Calculated properties

crystal  space group  case  lab value  method  remark  result
InFeO3  Pm-3m, #221  -  -  PBE+U  -  average DOS within approximately ±0.2 eV of the Fermi level 0.245 states/eV per atom; degree of spin polarisation around EF 31.74 %; largest atomic spin magnetic moment 4.017 Bohr magnetons
MnFe2PdB2  Cmm2, #35  biaxially strained by +2% in the (100) plane  -  PBEsol  -  volume 9.7 Å^3/atom
Ga2Al2SiO8  Cm, #8  biaxially strained by +1.5% in the (001) plane  -  mBJ  -  computed electronic band gap 5.31 eV
GaAlPAs  R3m, #160  biaxially strained by -1% in the (11-20) plane  -  GFN1-xTB (tight binding)  -  E(ε) − E(0) 1.820 meV atom⁻¹; mean in-plane stress (negative in compression) -1.334 GPa
AlB2P2As  I-4m2, #119  -  -  PBEsol  without LO-TO splitting  highest Γ-point phonon frequency 693 cm⁻¹
VMoCl6  P-31m, #162  fixed VMoBr6 cell  -  rVV10  -  average DOS within approximately ±0.2 eV of the Fermi level 0.611 states/eV per atom; degree of spin polarisation around EF 67.44 %; largest atomic spin magnetic moment 1.612 Bohr magnetons
Ta2W3Ge2Si8  Fmm2  +1% biaxial strain in the (001) plane  -  PBEsol  -  average DOS within approximately ±0.4 eV of the Fermi level 0.256 states/eV per atom; E(ε) − E(0) 3.935 meV atom⁻¹; mean in-plane stress (negative in compression) 4.413 GPa
Hf2CN  Cm, #8  -  -  LDA  doubtful: it includes the strain energy of another functional's geometry  formation enthalpy -1.65 eV/atom
Ti8Si5Ge3  C2/m, #12  -  -  RPBE  doubtful: the average over energy may be far from the value at the Fermi level itself, and can even change the other way  average DOS within approximately ±0.4 eV of the Fermi level 0.590 states/eV per atom
AlBN2  Pmmn, #59  under 4 GPa  -  rev-vdW-DF2  -  volume 8.9 Å^3/atom
KNbO3  Amm2  +2% uniaxial strain along [100]  KNbO3 (perovskite, Amm2): a = 4.007 Å (on the paper's own axes); unstrained KNbO3 (distorted perovskite, Amm2): density 4.62 g/cm³  PBE  -  unit-cell parameter a 4.064 Å; length of lattice vector b 5.749 Å; cell length c 5.776 Å; crystal density 4.430 g/cm3; mean NN distance 2.091 Å; smallest first-neighbour distance of oxygen 1.878 Å
cubic perovskite BaMoO3  Pm-3m, #221  -  -  PBE  -  average DOS within approximately ±0.2 eV of the Fermi level 0.403 states/eV per atom
scandium aluminate  R-3c, #167  -  -  LDA  -  electron band mass 2.21 mₑ
BeY2P2S  P-6m2, #187  -  -  LDA  -  directional harmonic mean hole mass ⟨1/mh*⟩⁻¹ 0.445 mₑ
NaCl-type strontium oxide  -  under 8 GPa  SrO (Fm-3m) at ambient pressure: band gap 5.7 eV  r2SCAN  -  computed electronic band gap 3.70 eV
ScAlN2  C2/m, #12  -  -  LDA  -  formation enthalpy -1.96 eV/atom
Sb2STe2  -  sheet  -  PBE  -  directional harmonic mean hole mass ⟨1/mh*⟩⁻¹ 1.232 mₑ
SnGe2C3  Cm, #8  -  -  GLLB-SC  doubtful  electron band mass 0.33 mₑ
cubic BTO  Pm-3m, #221  -  volume 13.61 Å³/atom (diffraction)  PW91  -  volume 13.0 Å^3/atom
NbTaC2  P4/mmm, #123  -  -  PBE  -  volume 11.2 Å^3/atom
tin nitride  I-43d, #220  -  -  PET-OMat-S (machine-learned potential)  -  aggregate shear-wave velocity VS 2.617 km s⁻¹; θD^el 350.3 K
Ag2InGaTe4  I-4, #82  -  -  PBEsol  -  unit-cell parameter a 6.346 Å; cell length c 12.47 Å; crystal density 6.022 g/cm3; mean NN distance 2.687 Å
Fe2HfTiO6  R3, #146  under 4.5 GPa  -  MACE-MPA-0 (machine-learned potential)  doubtful: it relaxed to a cell whose proportions differ from the given one's by over 8%  volume 11.2 Å^3/atom
HfTaVN3  P3m1  -  -  PET-OMat-S (machine-learned potential)  -  formation enthalpy -1.25 eV/atom
Mo2Cr2CN3  P-3m1  -  -  PBEsol  -  average DOS within approximately ±0.4 eV of the Fermi level 0.519 states/eV per atom; energy relative to the P3m1 ordering -0.077 meV atom⁻¹
CaZrPd4Bi2  R-3m  at 8 GPa  -  PBEsol  -  volume 18.3 Å^3/atom
Pt5SbPb  P4/mmm  -  -  PET-MAD-S 1.6 (machine-learned potential)  -  volume 18.4 Å^3/atom
CrFePt2P2  P-62m, #189  -  -  PBE  -  average DOS within approximately ±0.4 eV of the Fermi level 0.610 states/eV per atom; degree of spin polarisation around EF -30.73 %; largest atomic spin magnetic moment 2.386 Bohr magnetons
Ga7As6Sb  I-4m2  +0.8% biaxial strain in the (001) plane  -  PBEsol  -  unit-cell parameter a 4.089 Å; cell length c 39.66 Å; crystal density 5.305 g/cm3; mean NN distance 2.479 Å; smallest first-neighbour distance of antimony 2.595 Å; longest Sb bond length in the first coordination shell 2.595 Å
InGaN2  P3m1, #156  biaxially strained by -1% in the (0001) plane  -  PBEsol  -  volume 13.2 Å^3/atom
CsCl-type nickel monoaluminide  -  under uniaxial strain of -0.8% in the [001] direction  -  EAM (force field)  -  E(ε) − E(0) 0.169 meV atom⁻¹; uniaxial stress σ (positive in tension) -0.618 GPa
B4P2AsSb  Pmm2  -  -  r2SCAN  -  longest P bond length in the first coordination shell 2.021 Å